{"compound": "Pb4V2O4(Se2O5)(SeO3)4", "space_group": "Fdd2, No. 43", "method": "GGA-PBEsol", "computed E_gap [eV]": 2.30}
{"compound": "PbVO3Cl", "space_group": "Pnma", "system": "on the r2SCAN+rVV10 structure", "method": "HSE", "computed E_gap [eV]": 3.18, "observed": "band gap 2.25 eV (powder, diffuse reflectance)"}
{"compound": "skutterudite RhAs3", "method": "SCAN", "computed E_gap [eV]": 0.00}
{"compound": "NaSc(SeO3)2", "space_group": "Pnma", "method": "vdW-DF-cx", "computed E_gap [eV]": 3.78, "observed": "optical gap 5.5 eV (298 K, UV-vis diffuse reflectance)"}